Simulation summary

Calculations on Cs2RbMg3H9 (space group R-3m) ([11-20] axis strained uniaxially by -1%) with r²SCAN yield a total energy per atom referenced to zero strain of 0.241 meV atom⁻¹ and a uniaxial stress (tension positive) of -0.481 GPa.
Calculations on CdWN2 (space group P63mc) with PET-OMat-S (machine-learned potential) yield a lowest Γ-point phonon frequency excluding acoustic modes (imaginary reported as negative) of 24.10 cm-1.
With vdW-DF3-opt2, we obtain for CdBe2S2Se (space group Imm2) an average electron effective mass of 0.46 m₀.
Experimentally, N2 (Pa-3) has an optical gap of 8.5 eV (film, 6 K, VUV absorption). With r2SCAN+D4, we obtain for N (space group Immm) a calculated bandgap energy of 7.60 eV.